Calculated properties

gallium phosphide, under biaxial strain of -2.25% in the (001) plane, other dimensions fixed by PET-OMAD-S (machine-learned potential) -> E_strain 11.89 meV atom⁻¹, mean in-plane stress (negative in compression) -4.419 GPa
antiperovskite Sc₃SnC by LDA -> volume 17.4 Å³ per atom
Sc-Ag-Al compound ScAg₂Al [Fm-3m] by PBEsol -> volume 17.3 Å³ per atom [expt.: volume 17.68 Å³/atom (diffraction)]
gallium arsenide, +2.4% strain applied along the [110] axis by GFN1-xTB (tight binding) -> min. optical phonon freq. at Γ (imag. as negative) 202.6 cm-1